DFT results

DFT-PBEsol predicts that Zn4AsPN6 in Cm has a volume of 10.9 Å³/atom.

DFT-HSE06 predicts that Ag (silver) in Fm-3m (+2% strain applied along the [110] axis) has a density of states within about 0.2 eV of the Fermi level of 0.234 states/eV per atom and a mean Fermi velocity of 16.19 10⁵ m/s.

DFT-r2SCAN gives CaO2 (calcium peroxide) in C2/c (-3% equibiaxial strain in (001)) a lowest optical phonon at the zone centre (negative if imaginary) of 177.3 cm⁻¹, a mean lattice thermal conductivity at 300 K of 17.93 W/(m K) and a mean lattice thermal conductivity at 300 K with a single isotope of each element of 18.22 W/(m K).

HSE06+D3(BJ) predicts that SbNS2F6 in C2/m (remark: without LO-TO splitting) has a highest zone-center phonon frequency of 1576 cm-1.

DFT-r2SCAN predicts that SiO2 (silica) in C2/m has a mean distance from Si to its 6 nearest neighbours of 1.780 Å.

HISS+SOC predicts that LiSrAs in P4/nmm (remark: doubtful) has a hole mass (harmonic mean over directions) of 0.333 m_e.

SG4 gives Ga5P4Sb in R3m (at 6 gigapascals) a lowest optical phonon at the zone centre (negative if imaginary) of 31.60 cm⁻¹.

optB86b-vdW predicts that CuNi4Hf in F-43m has a density of states within about 0.2 eV of the Fermi level of 0.640 states/eV per atom.

DFT-r2SCAN gives AuBe2 in Fd-3m a theoretical band gap of 0.00 eV.

PBEsol+SOC predicts that CoNi3Pd2 in P2/m has a net magnetic moment of 0.73 μB/atom.

r2SCAN+rVV10 predicts that ZrSSe in C2/m (remark: without LO-TO splitting) has a highest zone-center phonon frequency of 315 cm-1.

DFT-HSE06 gives Al2RhTi in P-6m2 (lattice parameters set to TiAgAl2 values) a density of states within about 0.2 eV of the Fermi level of 0.498 states/eV per atom and a mean Fermi velocity of 5.819 10⁵ m/s.

DFT (LDA) gives SeO2 (selenium dioxide) in Pmc21 a theoretical band gap of 3.66 eV.

optB88-vdW predicts that TiAl4 in I4/m has a density of states within about 0.2 eV of the Fermi level of 0.653 states/eV per atom.

DFT-HSE06 gives Pd4W in I4/mmm a theoretical band gap of 0.00 eV.

r2SCAN+SOC gives Mo3V3Sb2 in R32 a theoretical band gap of 0.00 eV.

HSE12s predicts that CuAg2C3N3S3 in Cm (+2.4% biaxial strain in the (001) plane) has a theoretical smallest direct gap of 3.634 eV, an energy relative to the unstrained cell of 2.358 meV/atom and a mean in-plane stress, positive in tension of 0.887 GPa.

DFT-r2SCAN gives MoAu3 in P63/mmc (on the lattice of MoIr3) a resistivity from phonons at 300 K (in the basal plane) of 34.38 μΩ cm, a resistivity from phonons at 300 K (along c) of 46.21 μΩ cm, an electron-phonon coupling constant λ of 0.389 and an electrons' mean free path at 300 K of 3.958 nm.

DFT-PBEsol predicts that Hf3TaN4 in Pmm2 (+0.75% uniaxial strain along [100]) has a density of states within about 0.2 eV of the Fermi level of 0.308 states/eV per atom, an energy relative to the unstrained cell of 0.955 meV/atom and a uniaxial stress, positive in tension of 3.735 GPa.

DFT-r2SCAN gives Nb2AuC in R-3m a formation energy of -0.50 eV/atom.

mBEEF gives HgSnSrO2Cl2 in Cm a volume of 22.6 Å³/atom.

SevenNet-l3i5 (machine-learned potential) gives MnBaGe in P4/nmm (at 4 gigapascals) (remark: doubtful: it relaxed to a cell whose proportions differ from the given one's by over 8%; without LO-TO splitting) a highest zone-center phonon frequency of 211 cm-1.

PET-OMat-S (machine-learned potential) gives CdIn2Te2Se2 in C2 a lowest optical phonon at the zone centre (negative if imaginary) of 46.11 cm⁻¹.

r2SCAN-L predicts that Pt6TiMg in P4/mmm has a formation energy of -0.76 eV/atom.

DFT-r2SCAN gives Mg2Cd3Se5 in I-4m2 (+1% biaxial strain in the (001) plane, other dimensions held) an energy relative to the unstrained cell of 1.858 meV/atom and a mean in-plane stress, positive in tension of 1.043 GPa.

OFR2 predicts that AuPd3 in I4/mmm has an energy relative to the Pm-3m structure of 1.00 meV/atom.

DFT-PBEsol gives AlGa3N2Sb2 in Cmm2 a density of states within about 0.4 eV of the Fermi level of 0.287 states/eV per atom and a highest zone-centre vibration of the computed cell of 681.5 cm⁻¹.

PBEsol0 gives GaAl2P2As in Imm2 a theoretical smallest direct gap of 2.998 eV.

r2SCAN+rVV10 predicts that zincblende cadmium sulfide in F-43m has a volume of 25.2 Å³/atom. Experimentally, CdS (F-43m) has a volume of 24.81 Å³/atom (diffraction).

SOGGA gives Tl3CuSb2Te2 in P-4m2 a volume of 33.1 Å³/atom.

rVV10 predicts that Zr2HfS2Se4 in P3m1 (+0.75% equibiaxial strain in (0001)) has a volume of 25.2 Å³/atom.

r2SCAN+D3(BJ)-ATM predicts that AlLuLa2O6 in P21/c has a hole mass (harmonic mean over directions) of 1.465 m_e.